How well do first-principles methods describe H4B2O4 (P21/c)?

Volume: calculated: PBE+D3 9.13 Å³/atom; HSE06 11.01 Å³/atom; HSE06+D3 9.07 Å³/atom; rVV10 8.77 Å³/atom; PET-OMATPES (a learned potential that was trained on r²SCAN), at its own relaxed structure and not DFT's 8.68 Å³/atom; PBEsol 9.57 Å³/atom; vdW-DF3-opt2 8.62 Å³/atom; BEEF-vdW 10.28 Å³/atom; MACE-MPA-0 (a learned potential that was trained on PBE), at its own relaxed structure and not DFT's 11.32 Å³/atom; LDA 7.9 Å³/atom; r²SCAN 8.93 Å³/atom; r²SCAN+D4 8.6 Å³/atom; r²SCANh 8.99 Å³/atom; PBE0 11 Å³/atom | experiment: 8.98 Å³/atom (273 K, diffraction)